We ran DFT-PBE on BiNaO6Zr2 (Fm-3m) and found that its D_calc is 5.957 g cm⁻³, its nearest-neighbor distance averaged over all atoms is 2.243 Å, its a is 8.287 Å and its Bi-site bond length averaged over the 12 nearest neighbours is 2.930 Å.
We ran rev-vdW-DF2 on HgSeWO6 (P-421m) and found that its D_calc is 7.462 g cm⁻³, its nearest-neighbor distance averaged over all atoms is 1.841 Å, its a is 5.226 Å, its lattice parameter c is 9.117 Å and its Se-site bond length averaged over the 4 nearest neighbours is 1.924 Å.
Experimentally, BaBiClO2 (Cmcm) has a = 5.88, b = 12.945, c = 5.677 Å (single crystal, single-crystal X-ray diffraction, on the paper's own axes). When BaBiClO2 (Cmcm) is calculated with DFT-PBEsol, the D_calc is 6.375 g cm⁻³, the nearest-neighbor distance averaged over all atoms is 2.503 Å, the a is 5.874 Å, the length of lattice vector b is 12.86 Å, the lattice parameter c is 5.705 Å and the Ba-site bond length averaged over the 4 nearest neighbours is 2.631 Å.
When As2In3N (P3m1) is calculated with DFT-PBEsol, the D_calc is 5.954 g cm⁻³, the nearest-neighbor distance averaged over all atoms is 2.398 Å, the a is 4.028 Å, the lattice parameter c is 10.09 Å and the N-site bond length averaged over the 4 nearest neighbours is 2.325 Å.
When Al2AsN (P3m1) is calculated with DFT-PBE, the D_calc is 3.634 g cm⁻³, the nearest-neighbor distance averaged over all atoms is 2.063 Å, the a is 3.552 Å, the lattice parameter c is 5.976 Å and the As-site bond length averaged over the 4 nearest neighbours is 2.380 Å.
When AuPt (Pm-3m) is calculated with DFT (LDA), the D_calc is 20.78 g cm⁻³, the nearest-neighbor distance averaged over all atoms is 2.730 Å, the a is 3.153 Å and the shortest interatomic distance involving Au is 2.730 Å.
We ran DFT-r2SCAN on O8SiWZr2 (R3m) and found that its D_calc is 2.779 g cm⁻³, its nearest-neighbor distance averaged over all atoms is 1.779 Å, its a is 5.944 Å, its lattice parameter c is 30.61 Å and its Zr-site bond length averaged over the 4 nearest neighbours is 1.970 Å.
We ran DFT-PBEsol on CsLiNb2S6 (R32) and found that its D_calc is 4.050 g cm⁻³, its nearest-neighbor distance averaged over all atoms is 2.508 Å, its a is 6.667 Å, its lattice parameter c is 16.55 Å and its S-site bond length averaged over the 2 nearest neighbours is 2.434 Å.
We ran DFT-PBE on Cd5MgO6 (Cm) and found that its D_calc is 5.830 g cm⁻³, its nearest-neighbor distance averaged over all atoms is 2.148 Å, its a is 13.10 Å, its length of lattice vector b is 3.591 Å, its lattice parameter c is 8.512 Å and its β angle of the conventional unit cell is 103.9 °.
When As3CHf3Zr (Amm2) is calculated with DFT-PBE, the D_calc is 9.818 g cm⁻³, the nearest-neighbor distance averaged over all atoms is 2.489 Å, the a is 3.631 Å, the length of lattice vector b is 7.585 Å, the lattice parameter c is 10.61 Å and the As-site bond length averaged over the 6 nearest neighbours is 2.731 Å.
When SrHfO3 (Pm-3m) is measured, a = 4.08 Å (E2_1 (perovskite type), listed as cubic, diffraction). When SrHfO3 (perovskite) is measured, the density is 7.74 g/cm³ (from unit-cell volume). We ran DFT-PBEsol on cubic perovskite strontium hafnate and found that its D_calc is 7.487 g cm⁻³, its nearest-neighbor distance averaged over all atoms is 2.228 Å, its a is 4.115 Å and its Hf-site bond length averaged over the 6 nearest neighbours is 2.057 Å.
As measured, Cu3Pd (Pm-3m) has a = 3.65 Å (L1_2). When L12 Cu3Pd is calculated with DFT-PBE, the D_calc is 9.520 g cm⁻³, the nearest-neighbor distance averaged over all atoms is 2.636 Å, the a is 3.728 Å and the Pd-site bond length averaged over the 12 nearest neighbours is 2.636 Å.